- tetragonal WTaO4 in P-421m: LDA density of states within about 0.4 eV of the Fermi level 0.383 states/eV per atom
- wurtzite InAs in P63mc, (10-10) surface, 15.1 Å film: LDA electron affinity 4.82 eV [expt.: InAs (zincblende, F-43m): electron affinity 4.9 eV (298 K)]
- (11-20)-oriented rhombohedral ordered In0.8Ga0.2As0.8Sb0.2 surface in R3m, 6.5 Å thick layer: PBEsol surface energy 0.57 J/m²
- monoclinic ordered In0.5Ga1.5O3 in Cm, neutral oxygen-site vacancy (V_O) (site 1 of 6), 30-site supercell: HSE06@PBE calculated widest gap near the Fermi level 2.917 eV, calculated gap between filled and empty levels 2.917 eV [expt.: In0.5Ga1.5O3 (alloy): band gap 4.55 eV (PLD film)]
- monoclinic NbSnSe4 in P2/m: LAK density of states within about 0.4 eV of the Fermi level 0.352 states/eV per atom
- MoSe2, sheet: r²SCAN electron affinity 3.82 eV
- BN in I-4m2, under -2% of biaxial strain in the (001) plane: r²SCAN calculated widest gap near the Fermi level 4.738 eV, calculated gap between filled and empty levels 4.738 eV [expt.: unstrained BN (hexagonal (α-BN), P63/mmc): band gap 6.0 eV (approximate)]
- Sc4SeTe5 in Cm, sheet, 2 layers: vdW-DF ionization potential 5.34 eV
- epsilon-Au3In: SevenNet-l3i5 (machine-learned potential) formation energy -0.13 eV per atom
- orthorhombic Hf2ZrSnO8 in Fmm2, neutral tin self-interstitial (Sn_i), pure-element reservoirs, 24-atom supercell: PBEsol (remark: doubtful: it relaxed to a cell whose proportions differ from the given one's by over 8%) formation energy 8.81 eV
- rhombohedral MnBi2Se2Te2 in R-3m, two-dimensional crystal, 2-layer stack: PBE ionization potential 5.02 eV
- monoclinic ZrSnS4 in P2/m, two-dimensional crystal, 4-layer stack: PBE+D3(BJ) electron affinity 6.39 eV
- (100)-oriented monoclinic Si5C3Ge2 surface in C2, 7.6 Å thick layer: PBE (remark: doubtful: the gap is so narrow that the bands may be crossed or inverted) calculated band gap 0.08 eV
- tetragonal Y2Sc3N5 in I4/mmm: PBEsol lattice constant a 3.292 Å, lattice constant c 23.07 Å, density 5.082 g/cm³, mean distance to the nearest neighbour 2.234 Å, shortest distance between two atoms 2.174 Å
- cubic RbCaF3 in Pm-3m: r²SCAN lattice constant a 4.459 Å [expt.: a = 4.452 Å]
- La3Si2 in P4/mbm: PBEsol lattice constant a 7.830 Å, lattice constant c 4.367 Å, density 5.866 g/cm³, mean distance to the nearest neighbour 2.874 Å, mean distance from La to its 4 nearest neighbours 3.172 Å [expt.: a = 7.87, c = 4.5 Å, density 5.633 g/cm³ (X-ray)]
- rhombohedral Mo2WC3 in R32: optB86b-vdW formation energy -0.23 eV per atom
- (0001)-oriented trigonal MnCu2 surface in P-3m1, 6.2 Å thick layer: LDA (remark: doubtful) work function 5.55 eV
- (111)-oriented cubic Co3Cu surface in Pm-3m, 6.1 Å thick layer: PBE mean distance to the nearest neighbour 2.460 Å, distance between the film's outermost nuclei 4.213 Å, shortest distance between two atoms 2.446 Å
- SnBiSbTe4 in R3m: r²SCAN hole mass (harmonic mean over directions) 0.071 m_e
- cubic AgPb3 in Fm-3m: PBEsol density of states within about 0.4 eV of the Fermi level 0.569 states/eV per atom, highest zone-centre vibration of the computed cell 74.88 cm⁻¹
- monoclinic Nb2WVO8 in P2/m: LDA lattice constant a 4.791 Å, lattice constant b 2.814 Å, lattice constant c 9.583 Å
- tetragonal SrC2 in I4/mmm, neutral C vacancy, 48-atom cell: PBE+D3 (remark: doubtful: the moment doesn't fit the electron count, so bands are partly filled on this k-mesh) net spin moment of the cell 2.355 μB, largest spin moment on one atom 1.680 μB
- monoclinic GeSSe in P21/m, two-dimensional crystal, 1L: PBE+D3(BJ) cleavage energy 0.36 J/m²